DFT results

[HSE06@PBE] zinc-blende InP (space group F-43m), (110) surface, 6.2 Å film: ionization potential (IP) = 5.58 eV; vs experimental value: ionisation energy 5.69 eV ((110) face, photoelectric threshold)
[GGA-PBE] intermetallic NiFe (1 1 0) (space group P4mm), d_slab = 5.3 Å: mean distance to the closest neighbouring atom = 2.470 angstrom, film thickness (nucleus to nucleus) = 3.571 angstrom, minimum interatomic distance = 2.456 angstrom